Within TPSS, ordered Sc0.5Al0.5N (C2/m) is found to have a calculated band gap of 0.78 eV.
orthorhombic palladium monogermanide was studied in PBE, where its density of states N(E) averaged over approximately EF ± 0.2 eV equals 0.313 states/eV per atom.
In the lab, unstrained Li3N (hexagonal alpha-Li3N, P6/mmm) shows a band gap of 2.18 eV (single crystal, optical measurement). α-lithium nitride (+1% biaxial strain in the (0001) plane, other dimensions held) was studied in HSE06@PBE, where its calculated band gap equals 2.05 eV.
Within PBEsol, AgAl3 (Cmmm) (+1.6% uniaxial strain along [010]) is found to have a V/N of 16.4 Å3/atom.
CdZn4Te5 (I-4m2) was studied in mBJ, where its calculated band gap equals 2.31 eV.
the scandium nickel phosphide ScNiP (F-43m) was studied in WC, where its calculated minimum direct band gap equals 1.343 eV.
the tungsten rhenium oxide WReO6 (P4/mmm) (-1.2% biaxial strain in the (001) plane) was studied in PBEsol, where its density of states N(E) averaged over approximately EF ± 0.2 eV equals 0.164 states/eV per atom, its elastic strain energy equals 9.427 meV/atom and its mean in-plane stress σ∥ (positive = tensile) equals -9.021 GPa.
Within PBE, MgZn4S4Se (R3m) (+4.5% uniaxial strain along [0001], other dimensions held) is found to have an effective mass of electrons of 0.16 mₑ.